DFT results

Task: estimate the r²SCAN+rVV10 result for C4H8MgN2O8S (P-1).
Answer: electron mass (at 3° from b) 12 m_e

Task: estimate the DFT-HSE06 result for Ag3In2(PO4)3 (C2/c).
Answer: calculated band gap 2.99 eV

Task: estimate the DFT-r2SCAN result for Hf3CuC (Cmcm).
Answer: field gradient Vzz (Cu) -3.82 ×10²¹ V/m², field gradient's asymmetry (Cu) 0.92, quadrupole coupling size (Cu) 20.3 MHz, highest NQR line (Cu) 11.5 MHz, field gradient Vzz (C) 0.37 ×10²¹ V/m² and field gradient's asymmetry (C) 0.26

Q: What does DFT-r2SCAN give for V4W3Ru2 (P-3m1)?
A: The plasma frequency is 4.42 eV, the rms Fermi velocity is 4.27 ×10⁵ m/s, the resistivity times mean free path is 12.2 ×10⁻¹⁶ Ω m², the lowest plasma frequency is 3.92 eV, the highest plasma frequency is 5.28 eV and the resistivity times mean free path along best axis is 9.82 ×10⁻¹⁶ Ω m².

Q: What does r²SCAN+rVV10 give for Ho4Po3S4 (C2/m) (remark: 4f levels left out)?
A: The energy above hull is 0.0 meV/atom, the density is 7.73 g/cm³ and the formation energy with spin-orbit coupling is -1.834 eV/atom.

Q: What does DFT-r2SCAN give for Ag2C2O5 (P1)?
A: The electron effective mass is 0.62 m_e.

Q: What does DFT-r2SCAN give for LaAc2CuS5 (Cmc21)?
A: The calculated band gap is 0.26 eV.

Task: estimate the r²SCAN+rVV10 result for W3MoTe2Se6 (P-6m2).
Answer: electron density of states mass 2.0 m_e, effective density of conduction states at 300 K 7.2e+19 per cm³, distance to the next conduction band 0.00 eV, hole mass 0.92 m_e, hole density of states mass 2.4 m_e and effective density of valence states at 300 K 9.4e+19 per cm³

Q: What does DFT-r2SCAN give for ErNiGe2 (Cmcm)?
A: The nearest neighbours (Ni–Ge) is 2.27 Å and the nearest neighbours (Er–Ge) is 3.08 Å.

Task: estimate the r²SCAN+U result for ZnFeP2O7 (P21/c).
Answer: field gradient Vzz (Zn) 7.31 ×10²¹ V/m², field gradient's asymmetry (Zn) 0.07, quadrupole coupling size (Zn) 21.6 MHz, highest NQR line (Zn) 6.46 MHz, field gradient Vzz (Fe) 17.5 ×10²¹ V/m² and field gradient's asymmetry (Fe) 0.44

Task: estimate the DFT-r2SCAN result for BaCa4Mg2 (Cmmm).
Answer: volume 42.1 Å³/atom

Task: estimate the r²SCAN+rVV10 result for C30H28F4N12O6 (P-1).
Answer: electron mass (at 2° from a) 36 m_e

Task: estimate the DFT-r2SCAN result for Rb2Li3GaO4 (Ibam).
Answer: field gradient Vzz (Rb) -1.87 ×10²¹ V/m², field gradient's asymmetry (Rb) 0.48, quadrupole coupling size (Rb) 6.04 MHz, highest NQR line (Rb) 3.14 MHz, field gradient Vzz (Ga) 5.99 ×10²¹ V/m² and field gradient's asymmetry (Ga) 0.01

Task: estimate the DFT-r2SCAN result for AgAuIn4 (P4/mmm).
Answer: field gradient Vzz (Ag) -0.43 ×10²¹ V/m², field gradient's asymmetry (Ag) 0.00, field gradient Vzz (In) 0.74 ×10²¹ V/m², field gradient's asymmetry (In) 0.54, quadrupole coupling size (In) 13.9 MHz and highest NQR line (In) 2.26 MHz

Q: What does r²SCAN+rVV10 give for C18H10F12I2N2 (P-1)?
A: The electron mass (at 14° from [1−10]) is 2.0 m_e and the electron mass (at 16° from [110]) is 9.8 m_e.

Q: What does DFT-r2SCAN give for calcium tellurite (P21/c)?
A: The volume is 17.1 Å³/atom.
Experiment gives it a volume of 16.89 Å³/atom (diffraction).

Task: estimate the DFT-r2SCAN result for Y3IrAu2 (P4/mmm).
Answer: states at Fermi level with spin-orbit coupling 0.57 per eV per atom

Task: estimate the DFT-r2SCAN result for Y4Ni2InSn4 (C2/m).
Answer: colour CIELAB (L*) 76, colour CIELAB (a*) 0.00, colour CIELAB (b*) 2 and colour CIELAB (C*) 2

Task: estimate the DFT-r2SCAN result for Hf6RhIn2 (P-62m).
Answer: absorption of a small sphere in water (400 to 700 nm) 16 μm²/μm³ and absorption of a small sphere in water (700 to 1350 nm) 5.8 μm²/μm³

Q: What does r²SCAN+U give for Mg30ZnVO32 (P4/mmm)?
A: The electron density of states mass is 0.25 m_e, the effective density of conduction states at 300 K is 3.2e+18 per cm³, the distance to the next conduction band of its spin is 1.33 eV, the distance to the conduction bottom of the other spin is 0.07 eV, the hole density of states mass is 21 m_e and the effective density of valence states at 300 K is 2.4e+21 per cm³.

Task: estimate the DFT-r2SCAN result for Mn2Pd5In (Pbam).
Answer: calculated band gap 0.00 eV

Task: estimate the DFT-r2SCAN result for Ca2Ag3Ga2 (C2/m).
Answer: reflectance (450 nm) 62 %, reflectance (550 nm) 64 %, reflectance (633 nm) 68 % and reflectance (650 nm) 69 %

Task: estimate the DFT-r2SCAN result for Sr3Pd3Ga (C2/m).
Answer: electrons per atom (filled shells, Pd 4d) 9.6, band centre from the Fermi level (filled shells, Pd 4d) -2.81 eV, electrons per atom (filled shells, Ga 4s) 1.5, band centre from the Fermi level (filled shells, Ga 4s) -6.19 eV, electrons per atom (filled shells, Ga 4p) 2.3 and band centre from the Fermi level (filled shells, Ga 4p) -2.52 eV

Task: estimate the DFT-r2SCAN result for DyCu2Si2 (I4/mmm).
Answer: states at the Fermi level 0.23 per eV per atom

Q: What does DFT-r2SCAN give for La4Al13 (C2/m)?
A: The nearest neighbours (Al–Al) is 2.51 Å and the nearest neighbours (La–Al) is 3.23 Å.

Task: estimate the r²SCAN+rVV10 result for C14H10O8 (C2/c).
Answer: volume 9.7 Å³/atom

Task: estimate the DFT-r2SCAN result for CoNi7Cu4 (P-3m1).
Answer: elastic constant (C11) 347 GPa, elastic constant (C12) 133 GPa, elastic constant (C13) 112 GPa, elastic constant (C33) 362 GPa, elastic constant (C44) 67.3 GPa and elastic constant (C14) -35.2 GPa

Q: What does r²SCAN+U shifted to the HSE06 gap give for Ca2Mo3O8 (P-1)?
A: The refractive index at 589 nm (at 25° from c) is 2.08, the refractive index at 589 nm (at 7° from a) is 2.28 and the refractive index at 589 nm (at 15° from b) is 2.63.

Task: estimate the DFT-r2SCAN result for Re6IrPd (P-6m2).
Answer: mean Bader basin volume (Re) 14.2 Å³, mean Bader basin volume (Ir) 16.5 Å³ and mean Bader basin volume (Pd) 14.5 Å³

Task: estimate the DFT-r2SCAN result for Ba2IrF8 (C2/m).
Answer: electrons per atom (filled shells, Ba 5p) 5.9, band centre from the valence band top (filled shells, Ba 5p) -10.70 eV, electrons per atom (filled shells, Ir 5d) 6.4, band centre from the valence band top (filled shells, Ir 5d) -3.30 eV, electrons per atom (filled shells, F 2p) 5.7 and band centre from the valence band top (filled shells, F 2p) -4.03 eV

Q: What does r²SCAN+rVV10 give for Ba2AsBr (R-3m)?
A: The hole mass (in the ab plane) is 2.4 m_e and the hole mass (along c) is 8.5 m_e.

Q: What does r²SCAN+U shifted to the HSE06 gap give for KMnF3 (Pnma)?
A: The onset of direct absorption at 1 per μm is 6.33 eV, the calculated onset above band gap is 1.09 eV, the onset of direct absorption at 10 per μm is 6.88 eV, the direct absorption at 589 nm is 0.00 per μm and the efficiency of an ideal solar cell 0.5 μm thick by direct absorption is 0.0 %.